Calculated properties

formula	symmetry	system	experimental value	method	remark	volume per atom [Å³/atom]
PbBi2S2Te2	I-4m2	-	-	PET-MAD-S 1.6 (machine-learned potential)	-	31.0
NiSi₂	Fm3̄m, cubic	+2.4% uniaxial strain along [001]	unstrained NiSi2 (Fm-3m): volume 13.17 Å³/atom (diffraction)	PBE	-	13.5
8H-SiC	-	started as P63mc	volume 10.34 Å³/atom (8-layer polytype, diffraction)	EDIP (force field)	-	10.4
GeSi3O8	P-4	-	-	rigid-ion Morse (force field)	doubtful	17.9